HSE gives CuInSSe in I212121, no. 24 a volume of 23.1 Å³ per atom.

r²SCAN gives intermetallic Mn4Pd3Ni in P4/mmm, no. 123 a volume of 14.4 Å³ per atom.

vdW-DF predicts that BaRu2BP in I4mm, no. 107 has a volume of 19.7 Å³ per atom.

PET-MAD-S 1.6 (machine-learned potential) predicts that magnesium gold nitride (Mg2AuN) in R3m, no. 160 has a volume of 14.3 Å³ per atom.

r2SCAN+rVV10 predicts that Sc2Zr2FeRuCo2 in I4mm, no. 107 has a volume of 15.7 Å³ per atom.

GGA-PBEsol predicts that ordered Ge0.4Sn0.6 in R3m, no. 160 (+3% (0001) biaxial strain) has a volume of 31.2 Å³ per atom.

r²SCAN predicts that francium calcium telluride (Fr2CaTe2) in Ibam, no. 72 has a volume of 52.4 Å³ per atom.

LDA predicts that Cd2Mg2SSe3 in P3m1, no. 156 has a volume of 25.3 Å³ per atom.

PET-MAD-S 1.6 (machine-learned potential) gives intermetallic AgHg2Ga in R3m, no. 160 a volume of 20.9 Å³ per atom.

BEEF-vdW predicts that intermetallic Ti5Pb in Cmmm, no. 65 has a volume of 18.4 Å³ per atom.

HISS gives copper cobalt chromium oxide (Cu2CoCrO4) in C2/m, no. 12 (-2.4% (001) biaxial strain) a volume of 9.9 Å³ per atom.

r2SCAN+rVV10 gives intermetallic LiPtAl2 in Fm-3m, no. 225 a volume of 13.7 Å³ per atom. As measured, LiPtAl2 (Fm-3m) has a volume of 13.44 Å³/atom (diffraction).